DFT results

| formula | space group | case | theory | remark | result | measured |
|---|---|---|---|---|---|---|
| chalcopyrite AgAlSe2 | I-42d, no. 122 | - | DFT (LDA) | - | volume 23.5 Å3/atom | volume = 23.83 Å³/atom (diffraction) |
| NbSiAs (100) surface | P4/nmm, no. 129 | 7.0 Å thick film | PET-MAD-S 1.6 (machine-learned potential) | - | γ_surf 2.00 J m⁻² | - |
| Sn3Si5Ge4 | P31m, no. 157 | - | DFT-PBEsol | - | formation enthalpy 0.12 eV/atom | - |
| In3Ga2P3As2 | Imm2 | - | DFT-r2SCAN | - | CBM effective mass 0.08 mₑ | - |
| Au3In | Pmmn | - | DFT-PBE | - | DOS within ~0.2 eV of EF 0.327 states/eV per atom | - |
| HfTiO4 (001) surface | C2/m, no. 12 | 14.5 Å thick film | rev-vdW-DF2 | doubtful: it includes the strain energy of another functional's geometry | γ_surf 1.05 J m⁻² | - |
| Ga2AlSbAs2 (100) surface | Imm2, no. 44 | 6.2 Å thick film | RPBE | doubtful: it includes the strain energy of another functional's geometry | γ_surf 0.49 J m⁻² | - |
| zinc-blende ZnS | F-43m | (110) surface, 7.6 Å film | DFT-PBEsol | - | ionization potential (IP) 6.06 eV | ionisation energy = 7.5 eV ((110) face, photoemission) |